DFT results

Na₂CdGe₂S₆ in Cc; MS2; atomic volume 24.2 A^3/atom [experimental value: volume 23.93 Å³/atom (293 K, diffraction)]
cubic Sc2O3 in Ia-3; vdW-DF3-opt2; atomic volume 11.9 A^3/atom [experimental value: volume 11.92 Å³/atom (diffraction)]
1T-TiS2 in P-3m1; r²SCAN+D3; atomic volume 19.1 A^3/atom [experimental value: volume 18.96 Å³/atom (diffraction)]
skutterudite CoAs₃; vdW-DF2; atomic volume 19.8 A^3/atom [experimental value: volume 17.26 Å³/atom (diffraction)]